Calculated properties

PBEsol+D3(BJ) run on AlCdSbSe (R3m, rhombohedral), -1% equibiaxial strain in (0001) finished: calculated energy band gap = 0.46 eV
HSEsol run on ZrSi2-type hafnium disilicide finished: calculated energy band gap = 0.00 eV [measured: band gap 0 eV (metallic, no gap)]
DFT-HSE06 run on CaC₂ (calcium dicarbide) (C2/c, monoclinic), same cell size and shape as SrC₂ finished: calculated energy band gap = 3.82 eV
DFT-HSE06 run on Al₂As₃Ga (I-4m2, tetragonal), -2.4% equibiaxial strain in (110) finished: calculated energy band gap = 1.86 eV
optPBE-vdW run on AsB₂N (P-4m2, tetragonal) (remark: doubtful: the gap is so narrow that the bands may be crossed or inverted) finished: calculated energy band gap = 0.12 eV
LDA (VWN) run on Au₃BCa (P-6m2, hexagonal) finished: calculated energy band gap = 0.00 eV
DD-r²SCANH run on cubic Ba₂BiO₆Ta finished: calculated energy band gap = 4.16 eV [measured: Ba2BiO6Ta (R-3): band gap 3.2 eV (film, 40 nm, optical absorption)]
DFT-r2SCAN run on HfZrZnGa (F222) finished: calculated energy band gap = 0.00 eV